BaSr3Zr4O12 [P-42m]
functional: WC
remark: doubtful: it includes the strain energy of another functional's geometry
formation enthalpy: -3.4 eV per atom

C4H7BrINS2 [Cc], -4.5% uniaxial strain along [100]
functional: HSE06+D3
cell length a: 15.03 angstrom
lattice parameter b: 5.970 angstrom
lattice parameter c: 12.22 angstrom
density: 2.441 g/cm³
average distance from each atom to its closest neighbor: 1.389 angstrom
minimum first-shell distance around S: 1.692 angstrom
experiment: C4H7BrINS2 (Cc): a = 15.687, b = 5.807, c = 12.675 Å (293 K, X-ray diffraction, on the paper's own axes)

orthorhombic ordered ScTa0.5Nb0.5O4 [Pnc2, no. 30], -1.2% (001) biaxial strain
functional: r²SCAN
remark: doubtful
hole effective mass mh* harmonically averaged over directions: 0.948 m₀

trigonal ordered PbZnSe0.5Te1.5 [P3m1, no. 156]
functional: r²SCAN+rVV10
formation enthalpy: -0.3 eV per atom

orthorhombic TaV2C [Cmcm, no. 63]
functional: MS-B86bl
remark: doubtful: it includes the strain energy of another functional's geometry
formation enthalpy: -0.4 eV per atom

tetragonal FeCu12In3 [P4/mmm, no. 123], +4.5% [100] uniaxial strain, lateral dimensions fixed
functional: PBEsol+DMFT
max. long-lived d moment (PM state): 2.447 μB
instantaneous d-shell moment (maximum over sites): 2.647 μB

rhombohedral In2Al5Sb6As [R3m, no. 160], -4.5% (0001) biaxial strain
functional: HSE06
calculated Eg (direct): 0.626 eV
strain energy Es: 47.98 meV/atom
direction-averaged in-plane stress σip (positive for tension): -6.047 GPa

tetragonal ordered HgS0.75Se0.25 [P-4m2, no. 115]
functional: Stillinger-Weber (force field)
lowest Γ-point phonon frequency excluding acoustic modes (imaginary reported as negative): 47.96 cm-1

trigonal Mg4Hg2STe5 [P3m1, no. 156], under an applied pressure of 2 GPa
functional: r²SCAN
ΔV/V0: -3.562 %

monoclinic AuIn4P2 [C2/m, no. 12]
functional: SevenNet-0 (machine-learned potential)
formation enthalpy: -0.1 eV per atom

monoclinic B6As5Sb [Cm, no. 8], same cell size and shape as B6P5Sb
functional: GFN1-xTB (tight binding)
calculated bandgap energy: 0.8 eV

monoclinic RbAg2AuS2 [C2/c, no. 15]
functional: r²SCANh
calculated bandgap energy: 2.7 eV